First-principles data

Crystal & Space group & System & Method & Remark & Result & experiment \\
\hline
beta-SrCN2 & R-3m & on the r2SCAN structure & PBE0 & - & theoretical smallest valence-to-conduction band separation at the same k-point 6.12 eV & - \\
CsCl-type thallium(I) bromide & Pm-3m & - & optB86b-vdW & - & average volume per atom 31.1 A^3/atom & volume = 31.52 Å³/atom (diffraction) \\
cubic nickel(II) oxide & - & - & r2SCAN+D3 & D3 may have made this false & elastic constant C33 424 GPa; elastic constant C44 82.1 GPa; elastic constant C66 82.1 GPa & C44 = 105 GPa \\
Ru3Sn7 & Im-3m & - & r2SCANh & - & lattice constant a 9.357 Å & a = 9.35 Å (D8f) \\
RTP (rubidium titanyl phosphate) & - & - & HSE06+D3 & - & effective isotropic shear modulus μ 58.2 GPa; E_iso 145 GPa; effective isotropic Poisson ratio 0.245; elastic constant C11 178 GPa; elastic constant C12 46.5 GPa; elastic constant C13 51.1 GPa & - \\
Sc5Sn3 & P6_3/mcm & - & optB88-vdW & - & lattice constant a 8.410 Å; c-axis lattice parameter 6.073 Å & a = 8.35, c = 6.055 Å (diffraction) \\
NaV2O5 & Pmmn & - & DFT (PBEsol) & - & low-frequency dielectric constant 12.3 & static permittivity = 7.7 (single crystal, along c, 300 K, oscillator fit to infrared reflectivity) \\
Heusler Ni2SnV & - & - & RPBE & - & E_form -0.10 eV per atom & - \\
spinel magnesium chromite & - & - & rev-vdW-DF2 & in its own antiferromagnetic order & magnetic moment per atom 0.00 μB/atom & - \\
melilite-type CdGe2OS6Sr2 & - & - & HSE06+D3 & - & lattice constant a 9.530 Å; c-axis lattice parameter 6.140 Å & a = 9.608 Å (tetragonal) \\
rock-salt sodium chloride & Fm-3m & - & MS2 & - & B_0 29 GPa & bulk modulus = 24.1 GPa \\
aluminium iodide & P2_1/c & - & rev-vdW-DF2 & - & average volume per atom 40.7 A^3/atom & volume = 41.17 Å³/atom (diffraction) \\